Computed values

| formula | space group | theory | remark | result | expt. |
|---|---|---|---|---|---|
| Ba2Hg6Sc3CrOs4O24 | R-3 | hybrid DFT (HSE06) | - | calculated direct band gap 1.46 eV | - |
| Mg2Sc2Te5 | C2/m | r2SCAN+rVV10 | - | calculated direct band gap 1.00 eV | - |
| ZnAu3GaSe4 | P2 | r2SCAN+rVV10 | - | calculated direct band gap 1.00 eV | - |
| Sr3MnO5 | I4/mmm | r2SCAN+U | - | calculated direct band gap 1.38 eV | - |
| Ba5Sc2Ru2O13 | Cmcm | hybrid DFT (HSE06) | - | calculated direct band gap 2.24 eV | - |
| NaAgFe2S4 | Pc | hybrid DFT (HSE06) | - | calculated direct band gap 2.26 eV | - |
| ZnRh2SnO6 | Pca21 | r2SCAN+rVV10 | - | calculated direct band gap 0.73 eV | - |
| YRhW3O12 | R-3 | hybrid DFT (HSE06) | - | calculated direct band gap 4.03 eV; calculated Eg^SOC 3.93 eV | - |
| Al2Te2S | Cc | r2SCAN+rVV10 | - | calculated direct band gap 2.82 eV | - |
| Ca3Co2O5 | C2/m | r2SCAN+U | - | calculated direct band gap 3.30 eV | - |
| MgHfN2 | I41/amd | hybrid DFT (HSE06) | - | calculated direct band gap 1.78 eV | - |
| HoVO4 | I41/a | hybrid DFT (HSE06) | 4f levels left out | calculated direct band gap 4.31 eV | HoVO4 (I41/amd): band gap = 3.79 eV (optical absorption) |